Compound	Symmetry	Theory	Formation enthalpy [eV per atom]	lab value
ferroelectric LiNbO3	R3c	BEEF-vdW	-2.59	formation enthalpy = -1342 kJ/mol (rhombohedral, powder, 298 K, oxide melt solution calorimetry with thermochemical cycle)
phenakite-type Li2BeF4	-	PBE0	-3.26	formation enthalpy = -2272.7 kJ/mol (hexagonal, 298 K)
monoclinic W18O49	No. 10	PBE+D3	-2.13	formation enthalpy = -2.13 eV/atom (monoclinic)
tetragonal LiYF4	No. 88	PBE	-3.76	-